{"formula": "Mg6AgZn3", "sg": "P63mc", "xc": "r²SCAN", "formation energy [eV/atom]": -0.08}
{"formula": "AlSi6As", "sg": "P3m1", "xc": "r²SCAN", "formation energy [eV/atom]": -0.13}
{"formula": "GeOF₂", "sg": "Pna2₁", "xc": "r²SCAN", "formation energy [eV/atom]": -2.24}
{"formula": "Pd₃Fe₂", "sg": "Cmcm", "xc": "r²SCAN", "formation energy [eV/atom]": -0.11}
{"formula": "Sn₃Ti₈Sr₅O₂₄", "sg": "Pmm2", "xc": "r²SCAN", "formation energy [eV/atom]": -3.08}
{"formula": "Mo₃C₂", "sg": "Pnnm", "expt.": "Mo3C2 (phase not stated): formation enthalpy = -64 kJ/mol", "xc": "r²SCAN", "formation energy [eV/atom]": -0.06}
{"formula": "Ga₂NiLa", "sg": "I4₁/amd", "xc": "r²SCAN", "formation energy [eV/atom]": -0.67}
{"formula": "TaO₅As", "sg": "P2₁2₁2₁", "xc": "r²SCAN", "formation energy [eV/atom]": -2.22}
{"formula": "ordered MgSe₀.₂S₀.₈", "sg": "R3m", "xc": "HSE", "formation energy [eV/atom]": -1.53}
{"formula": "GaNbO₄ (gallium niobate)", "sg": "C2/m", "xc": "HSE", "formation energy [eV/atom]": -2.44}
{"formula": "hexagonal InGaO3", "sg": "P63/mmc", "xc": "HSE", "formation energy [eV/atom]": -1.79}
{"formula": "Na₄B₅C₅", "sg": "C2/m", "xc": "r²SCAN", "formation energy [eV/atom]": -0.10}
{"formula": "TiHfMg₂O₆", "sg": "R3", "xc": "r²SCAN", "formation energy [eV/atom]": -3.32}
{"formula": "BiSnRa₄", "sg": "I4mm", "xc": "r²SCAN", "formation energy [eV/atom]": -0.68}
{"formula": "chalcopyrite CuBTe₂", "xc": "r2SCAN+rVV10", "formation energy [eV/atom]": 0.10}
{"formula": "RhAlO₃", "sg": "P6₃/mmc", "xc": "r²SCAN", "formation energy [eV/atom]": -2.12}
{"formula": "TeO2", "sg": "Fm-3m", "expt.": "TeO2 (P41212): formation enthalpy = -77.69 kcal/mol (298 K)", "xc": "HSE", "formation energy [eV/atom]": -0.44}
{"formula": "GaPt₂", "sg": "I4/mmm", "xc": "r²SCAN", "formation energy [eV/atom]": -0.50}
{"formula": "In₃TlTe₄", "sg": "I422", "xc": "r²SCAN", "formation energy [eV/atom]": -0.44}
{"formula": "Bi₅Rb₁₁O₁₂", "sg": "Cm", "xc": "r2SCAN+rVV10", "formation energy [eV/atom]": -1.44}
{"formula": "Nb₃CN", "sg": "Fddd", "xc": "r²SCAN", "formation energy [eV/atom]": -0.85}
{"formula": "VCrCa₂O₆", "sg": "P2₁/c", "xc": "r2SCANh", "formation energy [eV/atom]": -2.93}
{"formula": "Nb₃Se", "sg": "P4₂/nbc", "case": "treated as non-magnetic", "xc": "r²SCAN", "formation energy [eV/atom]": -0.35}
{"formula": "CsNdNi4Ge4", "sg": "P4/mmm", "xc": "r²SCAN", "formation energy [eV/atom]": -0.40}
{"formula": "ScSbSe₃", "sg": "R3m", "xc": "r2SCAN+rVV10", "formation energy [eV/atom]": -1.09}
{"formula": "CsSbSe₄", "sg": "P-1", "xc": "r2SCAN+rVV10", "formation energy [eV/atom]": -0.53}
{"formula": "Au₂SiTe₃", "sg": "Cmc2₁", "xc": "r2SCAN+rVV10", "formation energy [eV/atom]": 0.04}
{"formula": "PtCo", "sg": "Pmma", "expt.": "PtCo (P4/mmm): formation enthalpy = -25 kJ/mol (thermochemical compilation)", "xc": "r²SCAN", "formation energy [eV/atom]": -0.13}
{"formula": "Fe₄VTiSi₂", "sg": "R-3m", "xc": "r²SCAN", "formation energy [eV/atom]": -0.42}
{"formula": "NiLaGe₃", "sg": "I4mm", "xc": "r²SCAN", "formation energy [eV/atom]": -0.64}
{"formula": "h-magnesium oxide", "sg": "P6₃/mmc", "expt.": "MgO (Fm-3m): formation enthalpy = -601.7 kJ/mol (298 K, Kubaschewski thermochemical tables)", "xc": "HSE", "formation energy [eV/atom]": -2.75}
{"formula": "Al₄CuSc", "sg": "I4/mmm", "xc": "r²SCAN", "formation energy [eV/atom]": -0.38}